Simulation summary

ZnRh<sub>2</sub>In [Fm-3m, #225], same cell size and shape as LiRh<sub>2</sub>In; PBEsol+D3(BJ)-ATM; computed bandgap 0.00 eV
In<sub>3</sub>Ga<sub>3</sub>Sb<sub>2</sub>P<sub>4</sub> [Cm, #8], -0.8% isotropic strain within the (001) plane; HSE06; computed bandgap 0.74 eV
2H-BaNiO3 [P63/mmc], +0.75% biaxial strain in the (10-10) plane; optB86b-vdW; computed bandgap 1.05 eV
MgLaCu<sub>2</sub> [Fm-3m, #225]; r2SCAN; computed bandgap 0.00 eV
Nd<sub>2</sub>Ru<sub>2</sub>GeSi [P4mm, #99], under 4 GPa pressure; HSE06; computed bandgap 0.00 eV
Al<sub>2</sub>Ge [P6<sub>3</sub>/mmc, #194]; HSE06+D3(BJ); computed bandgap 0.00 eV
LaPdSi [P-6m2, #187], uniaxial [1-100] strain of -2.4%; r2SCAN; computed bandgap 0.00 eV
CaMg<sub>2</sub>NBi [P4/mmm, #123], same cell size and shape as CaMg<sub>2</sub>NSb; MN15; computed bandgap 1.75 eV
ZrTaPd10 [C2/m]; PBEsol; computed bandgap 0.00 eV
LiCa<sub>2</sub>PSe [P4/mmm, #123], -3% isotropic strain within the (001) plane; DD-r2SCANH; computed bandgap 2.61 eV
Ga<sub>2</sub>Al<sub>4</sub>N<sub>3</sub>As<sub>3</sub> [Cm, #8]; HISS (remark: doubtful); computed bandgap 0.55 eV
MgCd<sub>5</sub>S<sub>2</sub>Te<sub>4</sub> [P3m1, #156], under 6 GPa pressure; optB88-vdW (remark: doubtful: the gap is so narrow that the bands may be crossed or inverted); computed bandgap 0.14 eV
YScO<sub>3</sub> (yttrium orthoscandate) [Imma, #74], under 15 GPa pressure; HSE06; computed bandgap 5.53 eV; vs lab value: YScO3 (amorphous): band gap = 6.0 eV (film)
InAlSe2Te [Cm]; HSE06+D3(BJ); computed bandgap 0.00 eV
TaV<sub>3</sub>Ga<sub>2</sub>C<sub>2</sub> [P3m1, #156]; r2SCAN; computed bandgap 0.00 eV
KNa2ZnH5 [Immm], -1.5% biaxial strain in the (001) plane; B3PW91; computed bandgap 2.33 eV
CaIn<sub>2</sub>TiO<sub>6</sub> [R3, #146], under 3 GPa pressure; HSE06; computed bandgap 4.43 eV
LaTaO<sub>4</sub> (lanthanum orthotantalate) [Cmc2<sub>1</sub>, #36]; LDA; computed bandgap 3.28 eV
KNbSe<sub>3</sub> [Amm2, #38]; HSE06 (remark: doubtful: so small a gap may close between the k-points); computed bandgap 0.03 eV
Hg6Se5Te [P3m1]; HSE06; computed bandgap 0.00 eV
CsHgInCl6 [P312]; LDA; computed bandgap 2.69 eV
MgZnSe<sub>2</sub> [P3m1, #156]; GLLB-SC; computed bandgap 2.92 eV
Ba<sub>3</sub>Lu<sub>4</sub>O<sub>9</sub> [R3, #146]; PBEsol; computed bandgap 3.42 eV; vs lab value: band gap = 5.64 eV (powder, diffuse reflectance)
HfRu<sub>2</sub>B<sub>2</sub> [I4/mmm, #139]; HSE06; computed bandgap 0.00 eV